Computed values

* CdZn2O3 (cadmium zinc oxide) (space group Cm, #8), under uniaxial strain of +2% in the [010] direction, other dimensions fixed: HSE06@PBE calculated electronic band gap 1.74 eV
* ZrBr3 (space group P63/mcm), +0.8% biaxial strain in the (11-20) plane: r2SCAN+D3(BJ) calculated electronic band gap 0.00 eV
* SnSi2O6 (space group C2, #5), -0.5% uniaxial strain parallel to [100]: LDA calculated electronic band gap 3.06 eV
* SnGeTiSiO8 (space group Imm2, #44): RPBE calculated electronic band gap 1.94 eV
* ordered Ba0.5Ca0.5Pd2As2 (space group I4/mmm, #139): r²SCAN calculated electronic band gap 0.00 eV
* SnO (tin monoxide) (space group Cmc21, #36): HSE06 calculated electronic band gap 2.11 eV; vs experiment: SnO (P4/nmm): band gap = 0.7 eV (indirect, optical absorption)
* ScInAl2N4 (space group Pm): r²SCAN calculated electronic band gap 2.55 eV
* In3GaAl2N6 (indium gallium aluminum nitride) (space group P3m1, #156): HSE06@PBE calculated electronic band gap 1.32 eV
* intermetallic Nb3Mo3RhAl (space group Pmm2, #25): PW91 calculated electronic band gap 0.00 eV
* Sn2SeTe (space group P4/mmm), at 1.5 GPa: HSE06 calculated electronic band gap 0.00 eV
* BaSrHf2O6 (space group Imm2): HSE06 calculated electronic band gap 5.48 eV
* KLaSi4 (potassium lanthanum silicide) (space group Pmmm, #47), +3% equibiaxial strain in (100), other strain components zero: RPBE+D3 calculated electronic band gap 0.00 eV
* PdSeS (space group P21/c): rev-vdW-DF2 calculated electronic band gap 0.00 eV; vs experiment: PdSeS (alloy, Pbca): band gap = 0.65 eV
* PbSi7C8 (space group P3m1, #156): HSE06@PBE calculated electronic band gap 0.95 eV
* MgSnN2 (space group P3m1), +0.8% biaxial strain in the (11-20) plane: PBE calculated electronic band gap 0.00 eV; vs experiment: unstrained MgSnN2 (alloy, Fm-3m): band gap = 2.3 eV
* PtWSi (platinum tungsten silicide) (space group P-62m, #189), at 3 gigapascals: revPBE+SOC calculated electronic band gap 0.00 eV
* alpha-GaPO4 (space group P3121): HSE06@PBE calculated electronic band gap 6.81 eV; vs experiment: band gap = 7.1 eV
* BaAg2SnS4 (space group I222), +1% biaxial strain in the (001) plane, other dimensions held: WC calculated electronic band gap 0.48 eV; vs experiment: unstrained BaAg2SnS4 (orthorhombic, I222): band gap = 1.77 eV (single crystal)
* RuNiAl4 (space group R-3m), +2% biaxial strain in the (10-10) plane: AM05 calculated electronic band gap 0.00 eV
* ordered Na0.5Li0.5S (space group P63/mmc, #194), (0001)-plane biaxial strain: -3%: WC calculated electronic band gap 0.59 eV
* W2S3Se (space group P-3m1): optB86b-vdW calculated electronic band gap 0.57 eV
* In2GaAs2Sb (space group P-3m1), -1.6% biaxial strain in the (0001) plane: PBE calculated electronic band gap 0.00 eV
* α-quartz silica, (0001)-plane biaxial strain: -2%: r2SCAN+D3(BJ) calculated electronic band gap 6.59 eV; vs experiment: unstrained SiO2 (quartz, P3121): band gap = 9.0 eV (approximate)
* NbW3S7Se (space group P3m1), +1% uniaxial strain along [1-100]: PBE+D3(BJ) calculated electronic band gap 0.00 eV